{"formula": "Y₃AgAl₅", "sg": "#189", "xc": "SCAN+rVV10", "volume [Å³/atom]": 20.7}
{"formula": "H", "sg": "Pa-3", "case": "at 1 GPa", "xc": "PBEsol+D3", "remark": "without LO-TO splitting", "highest zone-center phonon [cm-1]": 4067, "measured": "H2 (P63/mmc) at ambient pressure: highest zone-centre phonon 4150 cm⁻¹ (coherent Raman spectroscopy of the Q1(0) vibron)"}
{"formula": "Zr₃Se₄Te₂", "sg": "#164", "xc": "rVV10", "elastic constant C33 [GPa]": 42.37, "elastic constant C44 [GPa]": 11.28, "Poisson's ratio (Hill average)": 0.246}
{"formula": "InGa₅P₃Sb₃", "sg": "#156", "xc": "DFT-HSE06", "bulk modulus [GPa]": 62}
{"formula": "Zr₂VC₃", "sg": "#164", "xc": "PET-OMAD-S (machine-learned potential)", "remark": "without LO-TO splitting", "highest zone-center phonon [cm-1]": 650}
{"formula": "KNbS3", "sg": "Amm2", "xc": "DFT-r2SCAN", "remark": "doubtful: it relaxed to a cell whose proportions differ from the given one's by over 8%", "electron effective mass [m_e]": 0.76}
{"formula": "MgGeS2", "sg": "R-3m", "xc": "DFT-r2SCAN", "density [g/cm³]": 3.529, "mean distance to the nearest neighbour [Å]": 2.644, "lattice constant a [Å]": 3.770, "lattice constant c [Å]": 18.48, "mean distance from the S site to its 6 nearest neighbours [Å]": 2.667}
{"formula": "Mg₂Cd₃S₅", "sg": "#44", "case": "+2% (100) biaxial strain, out-of-plane dimension fixed", "xc": "DFT-PBEsol", "static dielectric constant": 8.8}